DFT results

We ran PBEsol on rhombohedral Cs4RbCuSb2 (No. 166) (+1% uniaxial strain along [1-100]) (remark: doubtful) and found that its harmonic mean of the directional hole effective masses is 0.814 m0.
We ran r2SCAN on rhombohedral In6BAs7 (No. 160) and found that its volume is 26.5 Å³/atom.
When Ga4Sb4P5As3 (Pmm2) (on the lattice of Ga4Al4P5As3) is calculated with r2SCAN, the density of states within about 0.4 eV of the Fermi energy is 0.382 states/eV per atom.
We ran MACE-MPA-0 (machine-learned potential) on rhombohedral CsHgN3O6 (No. 146) and found that its volume is 17.2 Å³/atom.
We ran WC on orthorhombic caesium lead iodide (No. 63) (+0.8% biaxial strain in the (001) plane) and found that its strain energy is 0.118 meV/atom and its half-trace of the in-plane stress tensor (compression negative) is 0.174 GPa.
We ran PBEsol on orthorhombic Cs2CdClI3 (No. 71) (remark: doubtful) and found that its harmonic mean of the directional hole effective masses is 1.134 m0.
When orthorhombic In7P3As3Sb (No. 44) is calculated with PBEsol, the volume is 27.8 Å³/atom.
We ran HSE06 on orthorhombic Fe5Ni4Si3 (No. 44) (Imm2 order with 50% unlike pairs) and found that its total magnetic moment per atom is 1.18 μB per atom.
We ran optPBE-vdW on monoclinic Mn7In2O6 (No. 12) and found that its density of states within about 0.4 eV of the Fermi energy is 0.570 states/eV per atom, its near-E_F spin polarization is 11.41 % and its largest local magnetic moment (spin contribution) is 3.945 μB.
We ran HSE06+D3 on triclinic Se2S (No. 1) (-1.2% biaxial strain in the (001) plane) and found that its a is 5.775 Å, its unit-cell parameter b is 5.814 Å, its cell length c is 5.941 Å, its density is 3.274 g/cm3, its average distance from each atom to its closest neighbor is 2.207 Å and its shortest S–neighbor distance in the first coordination shell is 2.181 Å.
We ran r2SCAN on monoclinic PbHgSe2 (No. 12) and found that its volume is 26.5 Å³/atom.
When NaGaPH (P63mc) is calculated with PBEsol, the formation enthalpy is -0.36 eV per atom.
We ran rev-vdW-DF2 on monoclinic C8H19AlCl2N2 (No. 4) (remark: doubtful) and found that its harmonic mean of the directional hole effective masses is 6.274 m0.
We ran PBEsol on CsCl-type NiMn (+2% uniaxial strain along [001]) and found that its total magnetic moment per atom is 2.15 μB per atom.
We ran HSE06 on rhombohedral LiBaPb3B3N6 (No. 166) and found that its calculated direct band gap is 2.027 eV.
We ran r2SCAN on monoclinic PtCu (No. 12) and found that its density is 15.73 g/cm3, its average distance from each atom to its closest neighbor is 2.633 Å, its a is 9.826 Å, its unit-cell parameter b is 2.724 Å, its cell length c is 4.550 Å and its angle between the a and c axes of the conventional cell is 116.3 deg. Measurements on PtCu (rhombohedral mineral, R-3m) find a density of 15.63 g/cm³ (calculated from X-ray cell).
When tetragonal MgSc2Ir (No. 123) is calculated with r2SCAN+SOC, the density of states within about 0.2 eV of the Fermi energy is 0.542 states/eV per atom.
We ran HSE06+D3 on cubic krypton (No. 229) (remark: doubtful: two programs disagree under rVV10) and found that its volume is 55.4 Å³/atom.
We ran SevenNet-0 (machine-learned potential) on Ag3HfF7 (Cm) and found that its lowest optical phonon frequency at Γ (imaginary shown as negative) is 16.84 cm⁻¹.
When cubic Mg6TiO8 (No. 225) is calculated with PBEsol (remark: without LO-TO splitting), the ω_max(Γ) is 650 cm⁻¹.
When Pt7Al (Fm-3m) (at 6 GPa) is calculated with LDA, the volume is 14.4 Å³/atom.
When monoclinic WTi2O6 (No. 5) is calculated with PBEsol, the a is 10.01 Å, the unit-cell parameter b is 5.723 Å, the cell length c is 6.522 Å, the density is 3.337 g/cm3, the average distance from each atom to its closest neighbor is 1.821 Å and the angle between the a and c axes of the conventional cell is 90.09 deg.
We ran PBEsol on orthorhombic HfRhPb (No. 62) (+1.5% uniaxial strain along [100]) and found that its volume is 19.8 Å³/atom.
When monoclinic C5H4F2OS2 (No. 15) (+1.5% biaxial strain in the (100) plane, other dimensions held) is calculated with HSE06+D3, the calculated electronic band gap is 4.55 eV.
We ran HSE06 on trigonal Ti2Si2MoC5 (No. 156) and found that its calculated electronic band gap is 0.00 eV.
We ran HSE06 on AgZnAs (P63mc) and found that its calculated electronic band gap is 0.00 eV.
We ran v2-sregTM on tetragonal Y2CrPt3Si4 (No. 115) and found that its density of states within about 0.2 eV of the Fermi energy is 0.387 states/eV per atom, its near-E_F spin polarization is -3.39 % and its largest local magnetic moment (spin contribution) is 2.542 μB.
When CdZrSi2O7 (C2) is calculated with MS2 (remark: doubtful: it includes the strain energy of another functional's geometry), the formation enthalpy is -2.81 eV per atom.
We ran BEEF-vdW on eta-TiNi3 and found that its volume is 11.9 Å³/atom. When TiNi3 (P63/mmc) is measured, the volume is 11.67 Å³/atom (diffraction).
We ran PET-MAD-S 1.6 (machine-learned potential) on L12 YPt3 (remark: without LO-TO splitting) and found that its ω_max(Γ) is 188 cm⁻¹.
When tetragonal Nb3Mo5 (No. 123) is calculated with r2SCAN, the density is 9.585 g/cm3, the average distance from each atom to its closest neighbor is 2.749 Å, the a is 3.198 Å, the cell length c is 12.85 Å and the average nearest-neighbor distance at the 14-coordinate Nb site is 2.963 Å.
When CsNaBr2 (P4/nmm) is calculated with HSE06, the calculated electronic band gap is 5.06 eV.